With PBEsol, we obtain for Ti5TaCo4 (P4/mmm) (remark: without LO-TO splitting) a maximum zone-center phonon frequency (no LO-TO splitting) of 308 cm^-1.
Calculations on a neutral In-on-Sb antisite in Pd6InSb (P4/mmm) (32-atom cell, from the pure elements) with r2SCAN+SOC (remark: doubtful: it includes the strain energy of another functional's geometry) yield an E_f of -0.13 eV.
With mBEEF, we obtain for a neutral Sb vacancy defect (Vac_Sb) (site 1 of 2) in Sb2SnSe5 (P1, #1) (32-atom host supercell, chemical potentials taken from the elemental phases) (remark: doubtful: it includes the strain energy of another functional's geometry) an E_f of 1.18 eV.
With DD-PBE0, we obtain for Ga8P5As3 (P3m1, #156) a calculated widest band gap in the vicinity of the Fermi level of 1.533 eV and a calculated HOMO-LUMO gap of 1.533 eV.
With r2SCAN+D3(BJ)-ATM, we obtain for a neutral As vacancy defect (Vac_As) (next to 2 Ga and 2 In) in In2Ga3PAs4 (Cm, #8) (30-atom host supercell, chemical potentials taken from the elemental phases) an E_f of 2.94 eV.
Calculations on a neutral Ge vacancy defect (Vac_Ge) in BaRh3Ge2 (Imma, #74) (36-atom host supercell, chemical potentials taken from the elemental phases) with r2SCAN yield an E_f of 2.88 eV.
With PET-OMat-S (machine-learned potential), we obtain for Li3Tl2Br5 (C2/m, #12) a Hill-averaged shear modulus G_H of 7.65 GPa, a Young's modulus (Voigt–Reuss–Hill average) of 19.83 GPa, a Poisson's ratio ν_H in the Hill approximation of 0.295, an aggregate compressional wave velocity V_P of 2.349 km/s, a polycrystalline transverse sound velocity of 1.266 km/s and a Θ_D (elastic) of 137.2 K.
With r2SCAN, we obtain for the (11-20) facet of TaNbN2 (P-6m2, #187) (film 8.8 angstroms in thickness) an avg. NN distance r_NN of 2.149 Å, a slab thickness between the outermost nuclei of 7.216 Å and a shortest interatomic contact of 2.036 Å.
Calculations on Mo substituting for Bi (Mo_Bi) in Ca2BiO4 (I41/amd, #141) (on 1 of 4 sublattice sites) with r2SCAN yield a substitution energy E_sub of -5.37 eV.
With sX-LDA, we obtain for a (010) film of Sr2Zn3O5 (about 8 Å thick (on the ordered crystal's own axes), with Cd for the outermost Zn) a calculated lowest direct band-gap energy E_dir of 2.625 eV.
With r2SCAN, we obtain for a neutral Ca vacancy (site 2 of 2) in SrCa2YSe4 (P2/m) (32-atom cell) a N(E) within ~0.4 eV of E_F of 0.204 states/eV per atom.
With MS0, we obtain for the (001) facet of CsAuSe2S (C2/c, #15) (film 3.5 angstroms in thickness) a calculated E_gap of 2.51 eV.
With LDA, we obtain for the (10-11) facet of AlB2-type YB2 (film 15.9 angstroms in thickness) a workfunction of 3.50 eV.
With PBEsol, we obtain for S substituting for Br (S_Br) in B1 RbBr (on 1 of 16 sublattice sites) a calculated widest band gap in the vicinity of the Fermi level of 3.393 eV. Measurements on undoped RbBr (Fm-3m) find an optical gap of 6.6 eV (lowest absorption peak).
With AM05, we obtain for the (100) facet of SrLa4Te5 (I4/mmm, #139) (film 9.1 angstroms in thickness) a workfunction of 2.50 eV.
With r2SCAN, we obtain for Nb12Pd3In (Pmmm) a N(E) within ~0.4 eV of E_F of 1.036 states/eV per atom.
With HSE06, we obtain for CdZn3S3Se (Amm2, #38) a calculated widest band gap in the vicinity of the Fermi level of 2.169 eV and a calculated HOMO-LUMO gap of 2.169 eV.
With r2SCAN+SOC, we obtain for a neutral interstitial H atom (H_i) in BaAu2Ga2 (I4/mmm, #139) (25-atom supercell) a N(E) within ~0.4 eV of E_F of 0.456 states/eV per atom.
With rVV10, we obtain for a neutral S vacancy defect (Vac_S) (site 2 of 5) in W3MoS5Te3 (Pm, #6) (24-atom supercell) (remark: doubtful) a total magnetization of the cell of 0.264 μB and a max. atomic spin moment m_s of 0.113 μB.
With HSE06, we obtain for a neutral Mg vacancy defect (Vac_Mg) (site 3 of 3) in Mg5Pt3 (P-1, #2) (32-atom supercell) a N(E) within ~0.4 eV of E_F of 0.281 states/eV per atom.
With r2SCAN+SOC, we obtain for Nb2WSi6 (C222, #21) a N(E) within ~0.4 eV of E_F of 0.280 states/eV per atom.
With OFR2, we obtain for the (0001) facet of hcp Ca (P63/mmc, #194) (film 12.8 angstroms in thickness) a calculated E_gap of 0.00 eV. As measured, bulk Ca (phase not stated) has a band gap of 0 eV (metallic, no gap).
With HSE12, we obtain for Cl substituting for C (Cl_C) (next to 3 Hf, 1 Nb and 2 V) in VHf2NbC4 (P-1, #2) (on 1 of 16 sublattice sites) a N(E) within ~0.4 eV of E_F of 0.160 states/eV per atom.
Calculations on the (110) facet of Y3ScIn4 (P4/mmm, #123) (film 5.1 angstroms in thickness) with HSE12s yield a workfunction of 3.59 eV.